DFT results

Task: estimate the Stillinger-Weber (force field) result for monoclinic Cd₅HgSTe₅ in Cm (remark: without LO-TO splitting).
Answer: ω_max(Γ) 340 cm^-1

Q: What does HSEsol give for ScY2Al3N6 in P3m1 (on the lattice of ScIn2Al3N6)?
A: The calculated Eg is 3.28 eV.

Q: What does PBE give for tetragonal hafnium zirconate (HfZrO₄) in P-4m2 (at a pressure of 20 GPa)?
A: The bulk modulus K is 275 GPa.

Q: What does PBE give for tetragonal silver metaborate (AgBO₂) in I-42d?
A: The calculated smallest direct gap is 1.588 eV.

Task: estimate the PBE+D3(BJ) result for hexagonal zinc tin nitride (ZnSnN₂) in P-6m2.
Answer: density of states N(E) averaged over approximately EF ± 0.2 eV 0.203 states/eV per atom

Measurements on VO2 (P42/mnm) find a volume of 9.77 Å³/atom (diffraction).
Task: estimate the PW91 result for rutile VO2 in P42/mnm (no spin).
Answer: mean atomic volume 9.9 A^3/atom

Q: What does LDA give for cubic FeCuIr₄Se₈ in F-43m (remark: not the ground state)?
A: The density of states N(E) averaged over approximately EF ± 0.4 eV is 0.531 states/eV per atom, the spin polarization near the Fermi level is -17.24 % and the largest single-site spin moment (m_max) is 2.892 μ_B.

In the lab, SbIn (F-43m) shows a volume of 33.85 Å³/atom (diffraction).
Q: What does MACE-MPA-0 (machine-learned potential) give for CsCl-type SbIn in Pm-3m?
A: The mean atomic volume is 27.3 A^3/atom.

Q: What does SCAN give for trigonal MgBe₂As₂ in P-3m1?
A: The lowest zone-centre optic mode frequency (negative when imaginary) is 103.7 cm^-1.

Task: estimate the PET-OMat-S (machine-learned potential) result for TiTaNb2Ru8 in R3m.
Answer: lowest zone-centre optic mode frequency (negative when imaginary) -75.81 cm^-1

Task: estimate the GFN1-xTB (tight binding) result for trigonal As₂AlB₃N₆ in P3m1.
Answer: mean atomic volume 10.7 A^3/atom

Q: What does PBE give for Sn2ZrTiO6 in P4mm?
A: The ΔEf is -2.36 eV/atom.